We ran AM05 on wurtzite AlN (space group P63mc) and found that its atomic volume is 10.5 A^3/atom. Experimentally, it has a volume of 10.43 Å³/atom (diffraction).

When Sc2CH2 (space group I-4m2) is calculated with r2SCAN, the atomic volume is 17.2 A^3/atom.

We ran r2SCAN on Zr2Ti2NbN5 (space group Immm) (biaxially strained by -1.5% in the (100) plane) and found that its atomic volume is 10.7 A^3/atom.

We ran LDA on ScBa2NbO6 (space group P4/mmm) and found that its atomic volume is 13.6 A^3/atom.

When ZrMoN2 (space group R-3m) (biaxially strained by +0.75% in the (10-10) plane) is calculated with PBE, the atomic volume is 11.2 A^3/atom.

When B2NAs (space group R3m) is calculated with PET-OMAD-S (machine-learned potential), the atomic volume is 9.7 A^3/atom.

When Bi5SbSe4Te5 (space group Cm) (biaxially strained by +2.4% in the (001) plane) is calculated with SevenNet-l3i5+D3(BJ) (machine-learned potential), the atomic volume is 31.3 A^3/atom.

When NiSi3P4 (space group I-42m) (biaxially strained by -0.75% in the (110) plane) is calculated with SevenNet-l3i5+D3(BJ) (machine-learned potential), the atomic volume is 17.0 A^3/atom. Experimentally, unstrained NiSi3P4 (I-42m) has a volume of 17.22 Å³/atom (diffraction).